Task: estimate the a Pourbaix diagram (r2SCAN, with tabulated energies of ions and oxides) result for 1T-palladium diselenide (No. 164).
Answer: fraction of non-O, non-H atoms dissolved or released as gas at pH 1 and 0.8 V 67 %, V(O-containing solid products)/V(parent) at pH 1, E = 0.8 V 0.4 and thermodynamic driving force for aqueous decomposition at pH 1 and a potential of 0.8 V 0.18 eV atom⁻¹